HSE06 predicts that Bi3O2S2I [P4nc] has a theoretical band gap of 1.77 eV. In the lab, BeTe (F-43m) shows a band gap of 2.8 eV. r2SCAN+rVV10 gives zinc-blende BeTe a theoretical band gap of 2.29 eV. HSE06 predicts that LaAcN₂ [R-3m, rhombohedral] has a theoretical band gap of 0.62 eV. r2SCAN predicts that rhombohedral MgMoN$_{2}$ [R-3m] has a theoretical band gap of 0.00 eV. HSE06 predicts that tetragonal ordered In$_{0.5}$Al$_{0.5}$Sb [I-42d] has a theoretical band gap of 1.34 eV. r2SCAN+rVV10 predicts that triclinic NaW$_{2}$O$_{4}$F$_{5}$ [P1] has a theoretical band gap of 3.29 eV. r2SCAN gives orthorhombic GdScO$_{3}$ [Pnma] a theoretical band gap of 4.51 eV. HSE06 with spin-orbit coupling predicts that HgBe2Te3 [Cmc21] has a theoretical band gap of 1.73 eV. HSE06 predicts that Ca8Gd15AuO32 [C2/m] has a theoretical band gap of 3.19 eV. evGW0 gives tetragonal ordered Sr$_{0.5}$Ca$_{0.5}$HfO$_{3}$ [P4$_{2}$mc] a theoretical band gap of 6.91 eV. HSE06 gives orthorhombic Bi$_{24}$V$_{2}$O$_{41}$ [P222] a theoretical band gap of 2.80 eV. HSE06 predicts that B2SeS [P2/m] has a theoretical band gap of 3.84 eV. r2SCAN predicts that monoclinic Li$_{2}$MgAl$_{2}$S$_{5}$ [P2$_{1}$] has a theoretical band gap of 4.55 eV. HSE06 gives Cd2SbBr2 [P21/c] a theoretical band gap of 1.52 eV. r2SCAN+rVV10 gives tetragonal Sr$_{2}$InO$_{3}$Cl [P4/nmm] a theoretical band gap of 2.89 eV. r2SCAN+rVV10 predicts that orthorhombic La$_{4}$BiSe$_{3}$ [Pmmm] has a theoretical band gap of 0.00 eV. r2SCAN predicts that tetragonal AgCuBeGeS$_{4}$ [I-4] has a theoretical band gap of 1.74 eV. r2SCAN gives monoclinic GaAl$_{5}$O$_{9}$ [C2/m] a theoretical band gap of 4.89 eV. HSEsol predicts that cubic MgZrF$_{6}$ [Fm-3m] has a theoretical band gap of 9.29 eV. HSE06 predicts that InGa3Te4 [P3] has a theoretical band gap of 1.48 eV. HSE06 gives Ca3As2S6 [P-1] a theoretical band gap of 2.79 eV. HSE06 predicts that Cu2SiSe3 [P21/c] has a theoretical band gap of 1.92 eV. r2SCAN+U gives trigonal BaMnO$_{2}$ [P3$_{1}$21] a theoretical band gap of 1.94 eV. In the lab, LaLuO3 (Pnma) shows an optical gap of 5.6 eV (at an unstated temperature, on a single crystal). HSE06 predicts that LaLuO3 [R-3] has a theoretical band gap of 4.81 eV. r2SCAN predicts that tetragonal ordered Ba$_{2}$Ge$_{0.5}$Si$_{0.5}$ [P4/mmm] has a theoretical band gap of 0.14 eV. HSE06 predicts that monoclinic Ag$_{2}$CdSiTe$_{3}$Se [Cm] has a theoretical band gap of 1.14 eV. HSE06 predicts that NaAlTe2 [Fdd2] has a theoretical band gap of 3.02 eV. HSE06 predicts that triclinic (CPSF$_{6}$)(C$_{2}$PF$_{6}$)(C$_{2}$SF$_{6}$)$_{14}$ [P1] has a theoretical band gap of 2.54 eV. r2SCAN predicts that TiSi2AsPS2 [Pnma] has a theoretical band gap of 0.07 eV. r2SCANh gives tetragonal Zr$_{2}$N$_{2}$Po [P4$_{2}$/nmc] a theoretical band gap of 1.00 eV. r2SCAN predicts that rhombohedral Mo$_{2}$OS$_{3}$ [R3m] has a theoretical band gap of 1.05 eV. HSE06 gives tetragonal CaBe$_{2}$N$_{2}$ [P4/mbm] a theoretical band gap of 1.89 eV.